{"compound": "SiGe5N8", "space_group": "Pm", "method": "PET-OMAD-S+D3(BJ) (machine-learned potential)", "volume [Å³/atom]": 11.9}
{"compound": "GaAl2P3", "space_group": "I-4m2", "system": "+2% biaxial strain in the (100) plane", "method": "DFT-PBEsol", "static dielectric constant": 11.5}
{"compound": "TiRu2IrO8", "space_group": "P2/m", "system": "+1.6% uniaxial strain along [100], other dimensions held", "method": "vdW-DF2", "calculated band gap [eV]": 0.00}
{"compound": "moschelite (HgI)", "space_group": "I4/mmm", "system": "-0.75% uniaxial strain along [100]", "method": "rev-vdW-DF2", "calculated smallest direct gap [eV]": 1.676}
{"compound": "Co2Pt5NiSi8", "space_group": "Cm", "system": "+2% uniaxial strain along [100]", "method": "DFT-r2SCAN", "density of states within about 0.4 eV of the Fermi level [states/eV per atom]": 0.254, "energy relative to the unstrained cell [meV/atom]": 3.644, "uniaxial stress, positive in tension [GPa]": 4.358}
{"compound": "alpha-cristobalite SiO2", "space_group": "P41212", "method": "DFT-PBE", "calculated smallest direct gap [eV]": 5.504, "experiment": "SiO2 (P42/mnm): optical gap 8.75 eV (single crystal, 290 K, optical absorption threshold)"}
{"compound": "AgCuGa2Se4", "space_group": "I-4", "system": "+1% biaxial strain in the (001) plane", "method": "DFT-PBE", "energy relative to the unstrained cell [meV/atom]": 0.908, "mean in-plane stress, positive in tension [GPa]": 0.607}
{"compound": "Ag3SCl", "space_group": "R3", "method": "DFT-PBEsol", "calculated smallest direct gap [eV]": 0.812}
{"compound": "Ti2CS2", "space_group": "I4/mmm", "system": "+1% biaxial strain in the (001) plane, other dimensions held", "method": "PBE+D3(BJ)", "energy relative to the unstrained cell [meV/atom]": 3.784, "mean in-plane stress, positive in tension [GPa]": 3.648}
{"compound": "Nb7MoN8", "space_group": "Pmm2", "system": "+2.4% biaxial strain in the (010) plane, other dimensions held", "method": "DFT-PBEsol", "calculated band gap [eV]": 0.00}
{"compound": "Mg2AsI", "space_group": "P3m1", "system": "-2.25% biaxial strain in the (10-10) plane", "method": "GW (G₀W₀@PBE)", "calculated smallest direct gap [eV]": 2.716}
{"compound": "L12 MnPt3", "space_group": "Pm-3m", "method": "vdW-DF-C09", "density of states within about 0.2 eV of the Fermi level [states/eV per atom]": 0.817, "mean Fermi velocity [10⁵ m/s]": 4.058, "spin polarisation near the Fermi level [%]": 27.77, "largest spin moment on one atom [μB]": 3.779, "experiment": "ordered moment 3.6 μB (Cu3Au type, for Mn, 77 K, neutron diffraction and magnetization)"}